First-principles data

According to RPBE, Ga7AlP8 (space group P3m1) has an energy of formation of -0.43 eV/atom.
At the SevenNet-l3i5 (machine-learned potential) level, CuTi (space group No. 166) shows an energy of formation of 0.15 eV/atom. When CuTi (P4/nmm) is measured, the formation enthalpy is -19.2 kJ/mol (powder, high-temperature calorimetry).
At the DFT (PBE) level, WTiCAl (space group No. 160) shows an energy of formation of -0.41 eV/atom.
At the BLYP level, Mn₃CrO₆ (space group No. 146) shows an energy of formation of -1.93 eV/atom.
At the DFT (PBE) level, AgKTe (space group No. 129) shows an energy of formation of -0.63 eV/atom.
At the DFT-LDA level, PbMgO₂ (space group No. 99) (remark: doubtful: it includes the strain energy of another functional's geometry) shows an energy of formation of -1.93 eV/atom.
According to MACE-MPA-0 (machine-learned potential), ScLa₃N (space group No. 221) has an energy of formation of -0.51 eV/atom.
At the vdW-DF-cx level, tetragonal LaC₂ (space group No. 139) (remark: doubtful: it includes the strain energy of another functional's geometry) shows an energy of formation of -0.14 eV/atom. Experiment gives it a formation enthalpy of -17 kcal/mol (298 K).
At the vdW-DF-cx level, ZrTi2VC4 (space group Pmmm) shows an energy of formation of -0.84 eV/atom.
According to MACE-MPA-0+D3(BJ) (machine-learned potential), ZnMgO₂ (space group No. 156) (P3m1 configuration, 17% heteroatomic pairs) has an energy of formation of -2.21 eV/atom.
At the SevenNet-l3i5 (machine-learned potential) level, TaTi₃HfN₅ (space group No. 160) shows an energy of formation of -1.61 eV/atom.
According to r2SCAN meta-GGA, Ga₂In₂Sb₃As (space group No. 160) has an energy of formation of -0.26 eV/atom.
At the DFT (PBE) level, Pt₃CoGe₂Si₂ (space group No. 6) shows an energy of formation of -0.53 eV/atom.
At the DFT-LDA level, CdLi₆Cl₈ (space group No. 225) (remark: doubtful: it includes the strain energy of another functional's geometry) shows an energy of formation of -1.84 eV/atom.
According to DFT (PBE), SnSi2O6 (space group C222) has an energy of formation of -2.29 eV/atom.
According to DFT-LDA, GeSSe (space group No. 156) has an energy of formation of -0.27 eV/atom.
At the SevenNet-l3i5 (machine-learned potential) level, L12 InPt₃ shows an energy of formation of -0.38 eV/atom.
According to DFT-LDA, PbSnSi (space group No. 12) (remark: doubtful: it includes the strain energy of another functional's geometry) has an energy of formation of 0.25 eV/atom.
At the DFT (PBEsol) level, AlIn₇N₇As (space group No. 6) shows an energy of formation of -0.08 eV/atom.
According to PET-MAD-S 1.6 (machine-learned potential), Mo₄S₅Se₃ (space group No. 156) (remark: doubtful: it includes the strain energy of another functional's geometry) has an energy of formation of -0.88 eV/atom.
According to LAK, NbSiC2 (space group P3m1) (remark: doubtful: it includes the strain energy of another functional's geometry) has an energy of formation of -0.04 eV/atom.
At the DFT (PBEsol) level, a sheet of W2MoS5Se (remark: doubtful: it includes the strain energy of another functional's geometry) shows an energy of formation of -0.87 eV/atom.
At the PET-OMat-S (machine-learned potential) level, PtCoRu₂Si₈ (space group No. 160) shows an energy of formation of -0.38 eV/atom.
At the DFT (PBE) level, PtOSe (space group P3m1) (remark: doubtful: it includes the strain energy of another functional's geometry) shows an energy of formation of -0.27 eV/atom.